Computed values

| Compound | Space group | System | Functional | Remark | Result | experimental value |
|---|---|---|---|---|---|---|
| GeI3 | R-3 | - | r²SCANh | - | theoretical energy gap 2.85 eV | - |
| C6H2B2Cl2Se4 | P-1 | - | rVV10 | - | conduction-band effective mass 1.13 m_0 | - |
| NiCo2Ru2 | I4mm | - | PBEsol | - | ρ_calc 10.93 g/cm^3; mean nearest-neighbour distance 2.498 Å; a-axis length 2.552 Å; unit-cell edge length c 17.68 Å; average Ni-site bond length (12 nearest neighbors) 2.530 Å | - |
| delafossite ScCuO2 | R-3m | - | HSE06 | - | formation energy -2.55 eV atom⁻¹ | - |
| FeB2 | P6/mmm | - | PBEsol | - | ρ_calc 6.080 g/cm^3; mean nearest-neighbour distance 1.900 Å; a-axis length 3.034 Å; unit-cell edge length c 2.655 Å; average Fe-site bond length (12 nearest neighbors) 2.198 Å | a = 3.045, c = 3.035 Å (diffraction) |
| Zn3Cd4S6Se | R3m | - | PET-OMat-S+D3(BJ) (machine-learned potential) | - | shear modulus (VRH average) 20.64 GPa; Young's modulus (Voigt–Reuss–Hill average) 55.71 GPa; C11 91.22 GPa; C12 44.16 GPa; C13 43.38 GPa; C33 114.2 GPa | - |
| Al2CuAgSe4 | Amm2 | - | HSE06 | - | relative energy vs. I-42m ordering 8.535 meV per atom | - |
| CrTiAs | P-62m | - | LAK | - | V/N 14.2 Å3/atom | - |
| VW2Si6 | Immm | at 8 GPa | r2SCAN | - | DOS within ~0.2 eV of E_F 0.275 states/eV per atom | - |
| WNb11 | Immm | - | PBEsol | - | lowest Γ-point phonon frequency excluding acoustic modes (imaginary reported as negative) 100.6 cm^-1 | - |
| Bi2Se3 | P31c | +2% biaxial strain in the (10-10) plane | r²SCAN+rVV10 | doubtful | m_h* (harmonic average over directions) 0.656 m_0 | unstrained Bi2Se3 (R-3m): hole mass 0.12 m_e |
| NiFe2B | I-4 | +3% uniaxial strain along [100] | PBEsol | - | V/N 9.2 Å3/atom | - |
| Co6FeMn | Pmmm | - | r2SCAN | - | theoretical energy gap 0.00 eV | - |
| PtAg7 | C2/m | - | SevenNet-0 (machine-learned potential) | - | shear modulus (VRH average) 19.93 GPa; Young's modulus (Voigt–Reuss–Hill average) 56.21 GPa; Poisson's ratio ν_H in the Hill approximation 0.410; polycrystalline longitudinal sound velocity 3.428 km s⁻¹; isotropic aggregate V_S 1.337 km s⁻¹; Debye temperature (elastic) 173.2 K | - |
| Cu3IrSc4 | P4/mmm | - | HISS | - | theoretical energy gap 0.00 eV | - |
| Al2Co3Mn | P-3m1 | - | MS1 | - | magnetization M 0.69 μB/atom | - |
| MnBeO2 | I-42d | - | r2SCAN | not the ground state | incompressibility 165 GPa | - |
| VCoSb | F-43m | spins tetrahedral | HSE06 | - | magnetization M 0.00 μB/atom | VCoSb (C1_b half-Heusler, F-43m): saturation moment per atom 0.06 μB |
| BiScO3 | Pm-3m | - | r2SCAN | - | V/N 13.2 Å3/atom | BiScO3 (C2): volume 13.73 Å³/atom (diffraction) |
| B2 TiAl | Pm-3m | - | r²SCAN-L | - | formation energy -0.30 eV atom⁻¹ | TiAl (P4/mmm): formation enthalpy -70.2 kJ/mol |
| In2ZnCuY | I4mm | - | PET-OMat-S (machine-learned potential) | - | formation energy -0.30 eV atom⁻¹ | - |
| Pt3Hf2SSe9 | Cm | - | rMS-RPBEl | - | theoretical lowest direct bandgap 0.977 eV | - |
| InB2N2P | P3m1 | - | PBEsol | - | theoretical energy gap 0.00 eV | - |
| AuPt3Hf4 | Pm | - | rMS-RPBEl | - | V/N 18.7 Å3/atom | - |
| PtSnNbTe6 | R3 | - | r²SCAN+rVV10 | - | V/N 29.2 Å3/atom | - |
| ordered K0.5Rb2.5AuBr2 | C2/m | - | r2SCAN | - | V/N 40.9 Å3/atom | - |
| Cu2NiEu | R3m | - | PET-OMat-S (machine-learned potential) | - | shear modulus (VRH average) 29.75 GPa; Young's modulus (Voigt–Reuss–Hill average) 77.24 GPa; C11 145.8 GPa; C12 57.23 GPa; C13 24.08 GPa; C33 94.97 GPa | - |
| AgKO2 | Cmcm | - | GW (G0W0 from HSE06) | - | theoretical lowest direct bandgap 4.096 eV | - |
| C12H14MnN4O14 | P-1 | at 1.5 GPa | r²SCAN+rVV10 | - | d_max from Mn to its first coordination shell 2.176 Å; relative volume change -5.981 % | - |
| SnFeMn | Pnma | -2.4% biaxial strain in the (001) plane | PBEsol | - | magnetization M 1.58 μB/atom | - |
| Co2ReGe | Fm-3m | - | r²SCAN-L | - | V/N 12.8 Å3/atom | - |
| TiSn3S6Se2 | C2 | +0.8% biaxial strain in the (100) plane | r2SCAN | - | energy relative to the unstrained structure 0.511 meV per atom; average in-plane stress (tensile positive) 0.503 GPa | - |